Calculated properties

HfRuSe4 (P4/mmm) by PBEsol => volume 20 Å³/atom
trigonal W₂SeTe₃ (P3m1), -1.2% axial strain in the [112̄0] direction by PBE0 => theoretical band gap 1.8 eV
hexagonal tungsten mononitride (P6̄m2), ε_biax = +1.6% in the (0001) plane by PBEsol => strain normal to the (0001) plane -1.236 %
tetragonal lead tin telluride Pb₄SnTe₅ (I4/mmm) by GFN1-xTB (tight binding) => lowest optical phonon at the zone centre (negative if imaginary) 21.62 cm⁻¹
monoclinic lithium copper oxide LiCuO₂ (C2/m) by PBEsol => shortest distance from Li to its first shell of neighbours 2.096 Å, longest distance from Li to its first shell of neighbours 2.124 Å
HfTiO4 (P21/c), +6.75% shear strain between [001] and [010] by WC => hole mass (harmonic mean over directions) 2.675 m_e, energy relative to the unstrained cell 30.12 meV/atom, shear stress 12.56 GPa
orthorhombic CoNiCu₂ intermetallic (Imm2) by WC => density of states within about 0.2 eV of the Fermi level 1.067 states/eV per atom, mean Fermi velocity 2.473 10⁵ m/s, spin polarisation near the Fermi level -65.98 %, largest spin moment on one atom 1.566 μB
monoclinic Sc₃BN₄ (P2₁/m) by PBEsol => hole mass (harmonic mean over directions) 0.756 m_e
orthorhombic SnPb₂Se₂Te (Immm) by MACE-MPA-0 (machine-learned potential) => formation energy -0.5 eV/atom
InGaNb₂S₄Se₄, 2D slab by PBE (remark: doubtful) => electron affinity 5.3 eV
trigonal TaMoS₃Se (P3m1) by r2SCAN+rVV10 => density of states within about 0.2 eV of the Fermi level 0.406 states/eV per atom
Cd2SeTe (P-4m2) by RPBE+D3+SOC => volume 32 Å³/atom
orthorhombic iron cobalt nickel boride FeCoNi₂B₂ (Fmm2), -1.2% axial strain in the [010] direction by PBEsol => volume 8 Å³/atom
tetragonal NbBi intermetallic (I4₁md) by LDA => lowest optical phonon at the zone centre (negative if imaginary) 87.31 cm⁻¹
tetragonal Sr₂H₂ClBr (P4mm), shear strain of +4.5% between the [110] and [001] directions by rev-vdW-DF2 => energy relative to the unstrained cell 3.370 meV/atom, shear stress 1.171 GPa
zirconium(IV) sulfide (ZrS₂), 2D slab, uniaxial Δa/a_0 = +0.75%, with a the shortest lattice vector by HSE06 => theoretical band gap 1.9 eV
trigonal WSSe (P3̄m1) by GFN1-xTB (tight binding) => energy relative to the P-6m2 order with 0% unlike pairs 20.91 meV/atom
magnesium lead bromide Mg₂PbBr₆, 2D slab by PW91 => electron affinity 3.5 eV
rutile-type zirconium dioxide (P4₂/mnm) by HSE06@PBE => theoretical band gap 5.6 eV; vs lab value: ZrO2 (phase not stated): band gap = 5.8 eV (gate oxide)
tetragonal indium thallium selenide InTlSe₂ (I4/mcm), ε_biax = +0.75% in the (001) plane by LDA => density of states within about 0.2 eV of the Fermi level 0.271 states/eV per atom, energy relative to the unstrained cell 0.249 meV/atom, mean in-plane stress, positive in tension 0.269 GPa
trigonal yttrium scandium nitride YSc₂N₃ (P3̄m1) by PET-MAD-S 1.6+D3(BJ) (machine-learned potential) => bulk modulus 176 GPa
hexagonal NdFeNi₄ intermetallic (P6̄m2), pressure: 12 GPa by PBEsol (remark: doubtful) => density of states within about 0.2 eV of the Fermi level 3.053 states/eV per atom, spin polarisation near the Fermi level 57.09 %
rhombohedral LiAgSb₂O₆ (R32) by HSE06@PBE (remark: doubtful: the step to a band edge, which was taken from another method's bands, may not hold here) => theoretical smallest direct gap 1.361 eV
ScCu2GaO4 (P-3m1) by r2SCAN => formation energy -2.0 eV/atom
cubic CsPbBr3 (Pm-3m) by LAK => volume 43 Å³/atom; vs lab value: volume = 40.45 Å³/atom (diffraction)
trigonal gallium aluminum nitride GaAlN₂ (P3m1), ε_biax = +1% in the (101̄0) plane by PET-MAD-S 1.6 (machine-learned potential) => volume 11 Å³/atom
rhombohedral AlBAs₂ (R3m), with the lattice vectors of GaBAs₂ by r2SCAN => lowest optical phonon at the zone centre (negative if imaginary) 94.51 cm⁻¹
hexagonal molybdenum tantalum nitride MoTaN₂ (P6̄m2) by PBEsol => theoretical band gap 0.0 eV
rhombohedral magnesium zinc oxide Mg₃Zn₂O₅ (R3̄m), pressure: 2 GPa by PBE => lattice constant a 3.017 Å, lattice constant c 36.95 Å, density 4.850 g/cm³, mean distance to the nearest neighbour 2.125 Å, shortest distance from O to its first shell of neighbours 2.107 Å, longest distance from O to its first shell of neighbours 2.160 Å
In3Ga3N4Sb2 (Cm) by vdW-DF => formation energy 0.0 eV/atom
tetragonal barium bismuth niobium oxide Ba₂BiNbO₆ (I4/m) by r2SCAN => theoretical smallest direct gap 2.553 eV; vs lab value: Ba2BiNbO6 (double perovskite, R-3): smallest direct gap = 3.24 eV (film, UV-vis transmission and reflection)
monoclinic Mo₄S₇Se (Cm) by r2SCAN+D3(BJ) => theoretical band gap 0.9 eV